First-principles data

iron vanadate (Cc) | r2SCAN+U | site magnetic moment (max.): 3.89 μB | magnetisation μ0M: 0.00 T | energetic preference for ferromagnetism over the lowest-lying alternative ordering: -109.6 meV per magnetic atom [expt.: FeVO4 (P-1): ordered moment = 4.51 μB (for Fe, the largest of three sites, along the ellipse's major axis, at 2 K, by neutron diffraction)]
YbMn2Si2 (I4/mmm) | r²SCAN | site magnetic moment (max.): 3.28 μB | magnetisation μ0M: 0.00 T | absolute spin polarisation at the Fermi level: 0.0 % | energetic preference for ferromagnetism over the lowest-lying alternative ordering: -115 meV per magnetic atom
ZrTiGe (I4/mmm) | PBE | volume: 18 Å^3/atom
Ca2ScSbO6 (P2_1/c) | HSE06 | calculated Eg^dir: 5.99 eV
NaMn3Nb4O12 (Im-3) | r²SCAN | net spin moment: 0.7 μB/atom
Li5AgO4 (I-4) | r2SCANh | calculated band gap: 2.8 eV
EuGe (Pnma) | PBE | mass density: 7.14 g/cm³ | decomposition energy (negative if stable): 8 meV/atom | energy of cohesion: 3.57 eV atom⁻¹ | total DOS at the Fermi energy: 1.03 per eV per atom
Ca2SnVO6 (P2_1/c), double counting: following, kelvin: 600 | PBEsol+DMFT at 600 K, paramagnetic | calculated energy gap of the paramagnetic state from dynamical mean-field theory: 0.5 eV | maximum single-axis long-lived local moment of the paramagnetic phase from DMFT: 1.0 μB | largest unscreened (instantaneous) local moment along one axis within DMFT: 1.53 μB
MgMn3O4 (P-4m2) | PBE | volume: 13 Å^3/atom
ThNiCu (P6/mmm) | r²SCAN | volume: 19 Å^3/atom
cesium metaphosphate (Pbcm) | r2SCAN+rVV10 | mass density: 3.47 g/cm³ | energy of cohesion: 5.04 eV atom⁻¹
Mg2ThSe4 (Cccm) | r2SCAN+rVV10 | B0: 62 GPa